Task: estimate the HSE06 result for Ir4CoAl5(1 1 0) surface (space group P4/mmm, #123) (8.4 Å thick film) (remark: doubtful: it includes the strain energy of another functional's geometry).
Answer: surface formation energy 2.31 J/m2

Q: What does HSE06+D3 give for an ultrathin sheet of InSbSe3 (space group P3m1, #156) (1-layer-thick film) (remark: doubtful)?
A: The electron affinity is 4.37 eV.

Q: What does PBEsol+D3(BJ) give for SrBiO2Br(0 1 0) surface (space group P2_1/m, #11) (8.5 Å thick film)?
A: The calculated smallest valence-to-conduction band gap at the same k-point is 3.186 eV.

Task: estimate the PBEsol result for MgNi2Al (space group P4/mmm, #123).
Answer: volume per atom 12.7 Å³/atom

Task: estimate the MACE-MPA-0 (machine-learned potential) result for Ni3Sn2Sb2 (space group Cm, #8).
Answer: Voigt–Reuss–Hill shear modulus 44.51 GPa, Young's modulus (Voigt–Reuss–Hill average) 116.0 GPa, Poisson's ratio (Voigt–Reuss–Hill average) 0.303, polycrystalline longitudinal sound velocity 4.334 km/s, transverse sound velocity vt of the polycrystalline aggregate 2.305 km/s and Debye temperature from elastic constants 289.4 K

Q: What does PBEsol give for Mn4Fe3RuNi4Ga4 (space group P-43m, #215)?
A: The calculated bandgap energy is 0.00 eV.

Q: What does r²SCAN give for the (11-20) surface of Zr4InGeN2 (space group P-6m2) (4.9 Å film)?
A: The surface formation energy is 1.68 J/m2.

Q: What does TASK give for MnB2GeO6 (space group R-3)?
A: The maximum local spin moment is 4.676 Bohr magnetons.

Task: estimate the Stillinger-Weber (force field) result for HgZn3S3Se (space group R3m, #160).
Answer: Voigt–Reuss–Hill shear modulus 27.96 GPa, Young's modulus (Voigt–Reuss–Hill average) 75.33 GPa, elastic stiffness c11 123.7 GPa, elastic stiffness c12 61.52 GPa, elastic stiffness c13 60.40 GPa and elastic stiffness c33 127.6 GPa

Q: What does r²SCAN give for the Hf(i)^{0} defect in HfZrSn2S8 (space group C2/m, #12) (supercell size: 24 atoms, reference: pure elements) (remark: doubtful: a label or description may not fit the structure that was computed)?
A: The E_form is -3.67 eV.

Q: What does PBEsol give for ZrIrSi (space group Pnma)?
A: The compression modulus is 218 GPa.

Q: What does HSE06 give for the V(Rh)^{0} defect (4-fold site) in Rh5GaS8 (space group I-4m2, #119) (supercell size: 28 atoms, reference: pure elements) (remark: doubtful: it includes the strain energy of another functional's geometry)?
A: The E_form is -0.37 eV.

Task: estimate the r²SCAN result for Ca2Mn2P2N(0 1 0) surface (space group C2/m, #12) (5.5 Å thick film).
Answer: calculated bandgap energy 0.00 eV

Task: estimate the optB88-vdW result for PdSn(10-10) surface (space group P6_3/mmc, #194) (3.5 Å thick film).
Answer: calculated bandgap energy 0.00 eV
In experiments on bulk PdSn (B31, Pnma), the band gap is 0 eV (a metal, no gap).

Q: What does HSE06 give for Pb substituting for In (site 2 of 4) in In4AlAs3Sb2 (space group P1) (1 in 12) (remark: doubtful)?
A: The ΔE_sub is 1.38 eV.

Q: What does r²SCAN give for the P(O) defect (site 2 of 3) in melilite-type Sr2MnGe2O7 (substituted fraction x = 1/28)?
A: The a-axis lattice constant is 8.255 Å, the unit cell dimension c is 5.432 Å, the mean distance between the dopant and the closest atom is 2.148 Å and the ΔV/V (per-atom volumes) is 1.435 %.

Task: estimate the HSE12 result for an ultrathin sheet of PbI2 (space group P3m1, #156) (1-layer-thick film).
Answer: electron affinity 3.52 eV

Task: estimate the r²SCAN result for the Cd(In) defect in monoclinic InNbO4 (substituted fraction x = 1/4).
Answer: ΔE_sub 3.38 eV

Task: estimate the r2SCAN+rVV10 result for the (001) surface of ZrNiGe (space group Pnma) (14.6 Å film).
Answer: work function Φ 3.54 eV

Task: estimate the HSE06 result for YMn3Al3GaO12 (space group R-3, #148) (remark: not the ground state).
Answer: calculated bandgap energy 4.45 eV

Task: estimate the HSE06+D3 result for an ultrathin sheet of Bi2OS2 (space group C2/m, #12) (2 ML).
Answer: calculated bandgap energy 2.46 eV
Experiment gives bulk Bi2OS2 (tetragonal layered, CeOBiS2 type, P4/nmm) a band gap of 0.99 eV (powder, diffuse reflectance).

Q: What does HSE06 give for Na6CdGe2(0 1 0) surface (space group C2/m, #12) (5.2 Å thick film)?
A: The calculated bandgap energy is 0.00 eV.

Q: What does r²SCAN give for Ti3Ga(1 1 1) surface (space group Pm-3m, #221) (11.5 Å thick film)?
A: The surface formation energy is 2.02 J/m2.

Task: estimate the HISS result for Mg4Au2In(10-11) surface (space group R-3m, #166) (11.9 Å thick film).
Answer: near-Fermi-level density of states (DOS, window half-width ≈ 0.2 eV) 0.376 states/eV per atom